{"compound": "AlSe", "space_group": "P6₃/mmc", "method": "r²SCAN's bands fitted to HSE06's (with spin-orbit coupling)", "input bandgap (HSE06+SOC) [eV]": 1.76}
{"compound": "Li₃IrIn₄", "space_group": "I4/mmm", "method": "r²SCAN+rVV10, for the best-conducting or the mean polarisation", "remark": "above a zero of ε1 at 1.96 eV that is too damped to count", "lowest plasmon energy (best-conducting or mean polarization) [eV]": 11.96}
{"compound": "Ba₃Zr₂O₇", "space_group": "I4/mmm", "method": "r²SCAN", "enthalpy of formation [eV atom⁻¹]": -3.47}
{"compound": "ZrSb", "space_group": "P213", "system": "(100) surface", "method": "r²SCAN+rVV10", "surface energy per unit area [J m-2]": 1.31}
{"compound": "Ag2TeSe2", "space_group": "C2/m", "method": "HSE", "calculated VBM–CBM gap [eV]": 0.00}
{"compound": "ilmenite-type NaNbO₃", "space_group": "R3̄", "system": "temperature: 300, carriers: holes, doping: 19", "method": "r²SCAN", "μ_h (AMSET, 300 K, second-best axis) [cm²/Vs]": 5, "POP share of the total hole scattering rate at 300 K (pure crystal) [%]": 85, "1/τ_POP (holes, pure crystal, 300 K) [per ps]": 82.1, "hole mobility at p = 10¹⁹ cm⁻³ and 300 K (AMSET) [cm²/Vs]": 3, "electrical conductivity σ computed with AMSET for 10¹⁹ cm⁻³ hole doping at 300 K [S/cm]": 5, "p-type PF_max (AMSET, best axis, 300 K) [μW/(cm K²)]": 40.0}
{"compound": "UIrGe", "space_group": "Pnma", "method": "Meep, on r²SCAN", "image contrast of the mask's dense lines [%]": 95.3, "mask's best-focus shift between two pitches [nm]": 6.4}
{"compound": "SrIn₃Ga", "space_group": "I4mm", "method": "r²SCAN", "enthalpy of formation [eV atom⁻¹]": -0.42}
{"compound": "Sc₃Ir₂", "space_group": "P3̄m1", "method": "r²SCAN", "mean atomic volume [Å^3/atom]": 19.5}
{"compound": "Ta₆Mo₅Pt", "space_group": "Immm", "method": "r²SCAN", "net magnetic moment μ [Bohr magnetons per atom]": 0.00}
{"compound": "Rb₂NdP₅O₁₅", "space_group": "Cc", "method": "r²SCAN", "remark": "4f moments left out", "net magnetic moment μ [Bohr magnetons per atom]": 0.00}
{"compound": "sanmartinite (ZnWO₄)", "system": "temperature: 300", "method": "HSE", "component of the lattice thermal conductivity tensor along c at 300 K (DFT-HSE06, BTE) [W/(m K)]": 5.36, "experiment": "thermal conductivity = 4.54 W/(m K) (along c, 300 K, steady-state longitudinal heat flow)"}
{"compound": "OsPt₄", "space_group": "R3̄m", "method": "optB86b-vdW", "ρ_calc [g/cm^3]": 21.35, "energy above the convex hull of competing phases [meV per atom]": 37, "electronic DOS g(E_F) [per eV per atom]": 1.30}
{"compound": "TlIn₂GaTe₄", "space_group": "I222", "method": "r²SCAN+rVV10", "mean atomic volume [Å^3/atom]": 31.4}
{"compound": "Mn₂Pd₇Sn₃", "space_group": "I4/mmm", "method": "r²SCAN", "ρ_calc [g/cm^3]": 10.32, "energy above the convex hull of competing phases [meV per atom]": 19, "E_coh [eV atom⁻¹]": 4.26, "electronic DOS g(E_F) [per eV per atom]": 0.38}
{"compound": "Gd₂Mo₂O₇", "space_group": "I4₁/a", "method": "HSE06, on the structure from r²SCAN+U, of the electrons alone, at long wavelengths", "birefringence magnitude": 0.009, "refr. index": 2.446}